Q: What does r²SCAN+rVV10 give for ruthenium technetium iodide (RuTcI<sub>6</sub>) [No. 162]?
A: The formation energy from the elements is -0.18 eV/atom.

Task: estimate the r²SCANh result for HgSO4 [I41/amd].
Answer: theoretical energy gap 3.43 eV
Measurements on HgSO4 (Pmn21) find a band gap of 4.13 eV (298 K, UV-Vis-NIR transmittance).

Q: What does rev-vdW-DF2 give for PtSnBr<sub>4</sub>Cl<sub>2</sub> [No. 1]?
A: The density is 4.98 g cm⁻³.

Task: estimate the PBE result for Mn<sub>2</sub>Zn intermetallic [No. 191].
Answer: density 7.50 g cm⁻³, decomposition energy (negative if stable) 101 meV/atom, atomization energy per atom 2.89 eV/atom and density of states at the Fermi level 0.71 per eV per atom

Q: What does PBEsol give for IrBi2 [Pnnm]?
A: The theoretical energy gap is 0.00 eV.
In experiments on IrBi2 (monoclinic, P21/c), the band gap is 0 eV (a metal, no gap).

Q: What does r²SCAN+U give for thallium manganese palladium chloride (Tl<sub>2</sub>MnPdCl<sub>6</sub>) [No. 155]?
A: The density is 5.26 g cm⁻³ and the decomposition energy (negative if stable) is 19 meV/atom.

Q: What does crystal optics for second-harmonic generation (r²SCAN+rVV10's bands, shifted to HSE06's gap) give for scandium tin niobium oxide (ScSn<sub>2</sub>NbO<sub>6</sub>) [No. 160] (wavelength: 1064)?
A: The Poynting-vector walk-off ρ (optimal PM direction, λ = 1064 nm) is 2.5 deg, the 1064 nm birefringence is 0.126 and the short-wavelength phase-matching limit of the SHG output is 489 nm.

Q: What does r²SCAN+rVV10 give for Nb<sub>4</sub>O<sub>9</sub>I<sub>2</sub> [No. 12]?
A: The formation energy from the elements is -2.53 eV/atom.

Q: What does PBE give for TmPt<sub>2</sub>Al intermetallic [No. 166]?
A: The formation energy from the elements is -1.17 eV/atom.

Q: What does PBE give for Gd<sub>2</sub>MoO<sub>4</sub>N [No. 12]?
A: The density is 7.32 g cm⁻³ and the atomization energy per atom is 6.48 eV/atom.

Q: What does r2SCAN give for rubidium arsenide (Rb<sub>2</sub>As<sub>3</sub>) [No. 69]?
A: The volume is 35.8 Å3/atom.

Task: estimate the r²SCAN+U+rVV10 result for copper titanium chloride (CuTiCl<sub>6</sub>) [No. 2].
Answer: density 2.91 g cm⁻³ and decomposition energy (negative if stable) 65 meV/atom

Task: estimate the r²SCAN+rVV10 result for lithium holmium fluoride (LiHoF<sub>4</sub>) [No. 125].
Answer: density 6.05 g cm⁻³ and decomposition energy (negative if stable) 18 meV/atom
In the lab, LiHoF4 (scheelite, I41/a) shows a density of 5.72 g/cm³.

Task: estimate the PBE result for B20 iron monosilicide.
Answer: density 6.33 g cm⁻³, decomposition energy (negative if stable) -98 meV/atom and atomization energy per atom 5.25 eV/atom
Experiment gives it a density of 6.09 g/cm³ (cubic, theoretical density).

Task: estimate the r2SCAN result for potassium copper oxide (K<sub>3</sub>Cu<sub>2</sub>O<sub>4</sub>) [No. 63].
Answer: density 3.49 g cm⁻³, decomposition energy (negative if stable) 9 meV/atom and atomization energy per atom 3.62 eV/atom

Q: What does r2SCAN give for KRh(CN)<sub>2</sub> [No. 38]?
A: The formation energy from the elements is -0.24 eV/atom.